First-principles data

PBE+D3(BJ) run on vulcanite (CuTe) [Pmmn] finished: mean atomic volume = 21.3 Å^3/atom [experiment: volume 21.37 Å³/atom (diffraction)]
PBE run on Cd2SSe (11-20) [P3m1], 6.4 Å film finished: surface energy = 0.29 J m-2
PBE run on Sc2VN3 (10-10) [P-3m1], 7.9 Å film finished: work function φ = 2.82 eV
SevenNet-0 (machine-learned potential) run on Sc2GaN3 (010) [Immm], 6.7 Å film finished: surface energy = 1.01 J m-2
MACE-MPA-0 (machine-learned potential) run on LaGd3O6 [Pm], As replacing O (As_O) (site 1 of 6), 1 in 18 finished: substitution energy E_sub = 5.44 eV
r2SCAN+D3(BJ) run on Nb2W2S5Te3 [Cm] (remark: doubtful: it includes the strain energy of another functional's geometry) finished: mixing energy relative to W4S5Te3 and Nb4S5Te3 in the Cm structure = 11.97 meV/atom
PBEsol run on CuInF4 (100) [C2/m], 6.9 Å film finished: surface energy = 0.68 J m-2
PBE+D3(BJ) run on VAsBr [P3m1], sheet, 1 layer finished: magnetization M = 0.33 μ_B/atom
r2SCAN run on NbH [I4/mmm], Sb replacing Nb (Sb_Nb), 1 in 16 finished: electronic density of states near the Fermi level (within about 0.4 eV) = 0.464 states/eV per atom
PBEsol run on Cr2Tl [I4/mmm], neutral Tl vacancy (V_Tl), 27-atom cell finished: average outward displacement of the defect's nearest neighbors = -0.039 Å, greatest distance moved by any host atom = 0.193 Å
PBE run on CdCoBr4, sheet finished: ionization energy = 6.21 eV
PBE run on SiO2 [Pna21], neutral O vacancy (V_O) (site 2 of 2), 24-atom cell finished: average outward displacement of the defect's nearest neighbors = -0.303 Å, greatest distance moved by any host atom = 0.571 Å
HSE06 run on InGaP2 [P3m1], neutral In vacancy (V_In), 36-atom cell finished: computed largest gap near E_F = 0.901 eV, computed electronic gap between occupied and empty levels = 0.000 eV, largest single-site spin moment (m_max) = 0.116 μ_B [experiment: InGaP2 (phase not stated): band gap 1.83 eV (p-type layer in tandem cell)]
PBEsol run on Hg3In (100) [Pmmn], 11.4 Å film (remark: doubtful) finished: electronic density of states near the Fermi level (within about 0.2 eV) = 0.352 states/eV per atom
PBE run on Al5P4As [I-4], Ge substituting for As, 1 in 4 finished: unit-cell parameter a = 8.785 Å, lattice parameter c = 5.550 Å, mean dopant-site bond length (CN = 4) = 2.464 Å, ΔV/V (per-atom volumes) = 0.279 %
LDA run on HfNbCN [R3m] finished: formation enthalpy = -1.38 eV per atom
PBE run on orthorhombic PtSi (100) [Pnma], 8.4 Å film finished: work function φ = 4.99 eV [experiment: PtSi (Pnma): work function 5.4 eV (approximate mid-value of reported values)]
PBEsol run on α-PbF2 [Pnma], (001) surface, 11.5 Å film (remark: doubtful: it includes the strain energy of another functional's geometry) finished: surface energy = 0.35 J m-2
LDA run on NaMnP [P4/nmm], (100) surface, 5.6 Å film finished: magnetization M = 0.75 μ_B/atom
r2SCAN run on RbInTe2 [I4/mcm], (101) surface, 8.5 Å film finished: ionization energy = 4.85 eV
PBE run on SnSi2Ge3 (010) [Imm2], 12.1 Å film, hydrogen-capped finished: E_vac − E_CBM = 3.56 eV
PBE run on thenardite (Na2SO4), (001) facet, 12.5 Å film finished: computed bandgap energy = 4.72 eV
WC run on β-Sn (110), 4.2 Å film (remark: doubtful) finished: electronic density of states near the Fermi level (within about 0.2 eV) = 0.571 states/eV per atom
LDA run on YP (001) [Fm-3m], 16.8 Å film finished: electronic density of states near the Fermi level (within about 0.2 eV) = 0.109 states/eV per atom